Calculated properties

According to r2SCAN, thiospinel CuV<sub>2</sub>S<sub>4</sub> has a cell volume per atom of 17.1 Å³/atom.
According to r2SCAN, Pt<sub>3</sub>Tl (Pm-3m) has a cell volume per atom of 16.8 Å³/atom.
At the r2SCAN level, CsF<sub>2</sub> (I4/mmm) shows a cell volume per atom of 23.0 Å³/atom.
According to r²SCAN+rVV10, AgRhP2Se6 (P2/c) has a cell volume per atom of 23.0 Å³/atom.
As measured, TlSbSe2 (Cmmm) has a volume of 28.21 Å³/atom (diffraction). According to PBE, TlSbSe2 (P21/m) has a cell volume per atom of 29.9 Å³/atom.
In the lab, Na2LiN (P6/mmm) shows a volume of 14.55 Å³/atom (diffraction). According to r2SCAN, Na<sub>2</sub>LiN (Fm-3m) has a cell volume per atom of 12.9 Å³/atom.
According to r²SCAN+rVV10, MnNi<sub>3</sub>Be<sub>4</sub> (P4/mmm) has a cell volume per atom of 9.0 Å³/atom.
Experimentally, Ni3S2 (R32) has a volume of 13.50 Å³/atom (diffraction). At the r2SCAN level, nickel subsulfide (R-3c) shows a cell volume per atom of 12.9 Å³/atom.
At the PBE level, Ta<sub>2</sub>TcFe (Fm-3m) shows a cell volume per atom of 15.3 Å³/atom.
At the r²SCAN+U level, TlMoF<sub>8</sub> (I-4m2) shows a cell volume per atom of 12.3 Å³/atom.
According to r2SCAN, Na<sub>5</sub>BaBi<sub>2</sub> (I4<sub>1</sub>/amd) has a cell volume per atom of 30.7 Å³/atom.
Experimentally, Pb2OF2 (P42/nmc) has a volume of 19.02 Å³/atom (diffraction). According to HSE06, Pb<sub>2</sub>OF<sub>2</sub> (P4<sub>2</sub>/mcm) has a cell volume per atom of 20.9 Å³/atom.
According to r²SCAN+rVV10, Y2Te2Se (R-3m) has a cell volume per atom of 31.9 Å³/atom.
According to r²SCAN+rVV10, BaAuP (P63/mmc) has a cell volume per atom of 25.4 Å³/atom.
At the r2SCAN level, MgMn<sub>3</sub>Ni<sub>4</sub> (Im-3m) shows a cell volume per atom of 12.6 Å³/atom.
At the r2SCAN level, CaU<sub>3</sub>O<sub>10</sub> (P-1) shows a cell volume per atom of 15.8 Å³/atom.
At the r2SCAN level, CsAsTeO<sub>6</sub> (P4<sub>1</sub>22) shows a cell volume per atom of 13.4 Å³/atom.
Measurements on HfGeS (P4/nmm) find a volume of 17.25 Å³/atom (diffraction). At the r2SCAN level, HfGeS (I4/mmm) shows a cell volume per atom of 17.4 Å³/atom.
According to r2SCAN, Ba<sub>2</sub>Ag<sub>9</sub>Al<sub>6</sub>Ge<sub>2</sub> (R-3m) has a cell volume per atom of 19.8 Å³/atom.
At the r2SCAN level, Ti2MoSi2 (P4/mbm) shows a cell volume per atom of 14.7 Å³/atom.
According to r2SCAN, Eu<sub>6</sub>Sn<sub>2</sub>NCl (Fm-3m) has a cell volume per atom of 28.8 Å³/atom.
At the r2SCAN level, CaPd<sub>3</sub>Ge<sub>2</sub> (P6/mmm) shows a cell volume per atom of 18.1 Å³/atom.
Experiment gives VN (Fm-3m) a volume of 8.82 Å³/atom (293 K, diffraction). At the r2SCAN level, VN (P63/mmc) shows a cell volume per atom of 8.4 Å³/atom.
According to r²SCAN+U, Ba<sub>4</sub>CrO<sub>5</sub> (Cmcm) has a cell volume per atom of 19.6 Å³/atom.